{"compound": "SnZnMg", "space_group": "P6_3/mmc", "system": "constrained to the MgZnGe lattice", "method": "DFT-LDA", "remark": "doubtful: it relaxed to a cell whose proportions differ from the given one's by over 8%", "density of states within about 0.2 eV of the Fermi level [states/eV per atom]": 0.250}
{"compound": "CaSi4O4", "space_group": "I41/amd", "method": "MACE-MPA-0 (machine-learned potential)", "volume [Å³/atom]": 20.5}
{"compound": "LaLi2KBr6", "space_group": "R3", "method": "MACE-MPA-0 (machine-learned potential)", "shear modulus (Hill average) [GPa]": 4.76, "Young's modulus (Hill average) [GPa]": 12.84, "elastic constant C11 [GPa]": 24.52, "elastic constant C12 [GPa]": 16.15, "elastic constant C13 [GPa]": 6.97, "elastic constant C33 [GPa]": 20.16}
{"compound": "MgLi2I4", "space_group": "Cmmm", "method": "HSE06 hybrid DFT", "remark": "doubtful: two programs disagree under PBEsol", "hole mass (harmonic mean over directions) [m_e]": 0.736}
{"compound": "Cu3FrS2", "space_group": "P-3m1", "method": "DFT (PBEsol)", "mean electron mass [m_e]": 0.44}
{"compound": "CuNi4La2Si3", "space_group": "P-4m2", "method": "HSE06 hybrid DFT", "remark": "doubtful: it includes the strain energy of another functional's geometry", "energy of formation [eV/atom]": -0.66}
{"compound": "InAg2RhLa4", "space_group": "R-3m", "system": "biaxially strained by +3% in the (0001) plane", "method": "r2SCAN meta-GGA", "volume [Å³/atom]": 28.1}
{"compound": "BiScY2S6", "space_group": "C2/m", "method": "WC", "remark": "doubtful", "hole mass (harmonic mean over directions) [m_e]": 1.557}
{"compound": "PbPd", "space_group": "Pnma", "method": "r2SCAN meta-GGA", "reflectance at 589 nm [%]": 66.23, "refractive index at 589 nm": 2.397, "extinction coefficient at 589 nm": 4.106, "refractive index at 193 nm": 0.960, "extinction coefficient at 193 nm": 1.819}
{"compound": "HfZr2S5Te", "space_group": "P1", "system": "+2% biaxial strain in the (001) plane, other dimensions held", "method": "CHGNet 0.3.0+D3(BJ) (machine-learned potential)", "energy relative to the unstrained cell [meV/atom]": 4.517, "mean in-plane stress, positive in tension [GPa]": 1.435}
{"compound": "IrReMoGe", "space_group": "F-43m", "system": "constrained to the MoMnIrGe lattice", "method": "r2SCAN meta-GGA", "mean distance to the nearest neighbour [Å]": 2.633, "mean distance from the Re site to its 8 nearest neighbours [Å]": 2.633}
{"compound": "Ni2GdP2", "space_group": "I4/mmm", "system": "+0.8% strain applied along the [100] axis", "method": "r2SCAN meta-GGA", "density of states within about 0.2 eV of the Fermi level [states/eV per atom]": 0.310, "spin polarisation near the Fermi level [%]": 1.17, "largest spin moment on one atom [μB]": 6.781}
{"compound": "TaLu6O12", "space_group": "R-3", "system": "biaxially strained by -1% in the (0001) plane", "method": "PET-OMat-S (machine-learned potential)", "energy relative to the unstrained cell [meV/atom]": 2.604, "mean in-plane stress, positive in tension [GPa]": -3.326}
{"compound": "Ga2Ag2La", "space_group": "I4/mmm", "method": "PET-MAD-S 1.6 (machine-learned potential)", "elastic constant C44 [GPa]": 43.05, "Poisson's ratio (Hill average)": 0.335, "longitudinal speed of sound in a polycrystal [km/s]": 3.939, "transverse speed of sound in a polycrystal [km/s]": 1.964, "elastic Debye temperature [K]": 238.9}
{"compound": "SO2", "space_group": "Cc", "method": "rev-vdW-DF2", "calculated smallest direct gap [eV]": 2.736}
{"compound": "PtCo4Ti", "space_group": "F-43m", "system": "biaxially strained by -0.5% in the (111) plane", "method": "DFT (PBEsol)", "volume [Å³/atom]": 11.8}
{"compound": "SRO", "space_group": "Imma", "system": "+2% biaxial strain in (010), no Poisson relaxation", "method": "r2SCAN meta-GGA", "density of states within about 0.2 eV of the Fermi level [states/eV per atom]": 0.273, "spin polarisation near the Fermi level [%]": -89.89, "largest spin moment on one atom [μB]": 1.440, "energy relative to the unstrained cell [meV/atom]": 12.55, "mean in-plane stress, positive in tension [GPa]": 8.283, "measured": "unstrained SrRuO3 (Pnma): ordered moment 1.4 μB (for Ru, neutron powder diffraction)"}
{"compound": "YGaSnSi", "space_group": "P4/mmm", "method": "SevenNet-l3i5 (machine-learned potential)", "energy of formation [eV/atom]": -0.38}
{"compound": "Co2Y2LaB2O3", "space_group": "I4/mmm", "method": "PET-MAD-S 1.6 (machine-learned potential)", "volume [Å³/atom]": 12.5}
{"compound": "Ni2FeRhO6", "space_group": "R3", "system": "R3 chemical order, 50% hetero-pairs", "method": "r2SCAN meta-GGA", "volume [Å³/atom]": 9.7}
{"compound": "HfZrS4", "space_group": "P-3m1", "method": "TASK", "hole mass (harmonic mean over directions) [m_e]": 0.885}
{"compound": "ErCsO2", "space_group": "R-3m", "method": "MACE-MPA-0 (machine-learned potential)", "volume [Å³/atom]": 18.5}
{"compound": "NiPdSb4", "space_group": "P4/mmm", "method": "r2SCAN meta-GGA", "density [g/cm³]": 7.940, "mean distance to the nearest neighbour [Å]": 2.784, "lattice constant a [Å]": 4.570, "lattice constant c [Å]": 6.531, "mean distance from the Ni site to its 8 nearest neighbours [Å]": 2.771}
{"compound": "SnGa2Rh2", "space_group": "P-3m1", "method": "DFT (PBEsol)", "density of states within about 0.2 eV of the Fermi level [states/eV per atom]": 0.542, "shear modulus (Hill average) [GPa]": 38.58, "Young's modulus (Hill average) [GPa]": 105.8, "elastic constant C11 [GPa]": 194.5, "elastic constant C12 [GPa]": 86.66, "elastic constant C13 [GPa]": 106.0}
{"compound": "HfSn2SSe5", "space_group": "P3m1", "method": "rev-vdW-DF2", "energy of formation [eV/atom]": -0.73}
{"compound": "CoFeTi2Sb2", "space_group": "R3m", "method": "r2SCAN meta-GGA", "remark": "doubtful", "energy of formation [eV/atom]": -0.50}
{"compound": "Ag6AsPO8", "space_group": "R3", "system": "-4.5% biaxial strain in the (10-10) plane", "method": "r2SCAN meta-GGA", "volume [Å³/atom]": 13.7}
{"compound": "Sn4RhVLa", "space_group": "Pnma", "method": "DFT (PBE)", "net moment [μB/atom]": 0.35}
{"compound": "C10H16O5", "space_group": "P1", "system": "at 2 gigapascals", "method": "DD-r2SCANH", "calculated smallest direct gap [eV]": 9.654}
{"compound": "BiMnNa", "space_group": "P4/nmm", "method": "TASK", "largest spin moment on one atom [μB]": 4.432, "measured": "ordered moment 4.5 μB (for Mn, give or take 0.1, at 16 K, by neutron diffraction)"}
{"compound": "palmierite-type Ba3Nb2O8", "space_group": "R-3m", "system": "at 4.5 GPa", "method": "MS1", "volume [Å³/atom]": 16.6, "measured": "Ba3Nb2O8 (R-3m) at ambient pressure: volume 17.29 Å³/atom (diffraction)"}
{"compound": "MgZn2O3", "space_group": "P-3m1", "system": "+1.6% biaxial strain in the (0001) plane", "method": "r2SCAN meta-GGA", "volume [Å³/atom]": 9.8}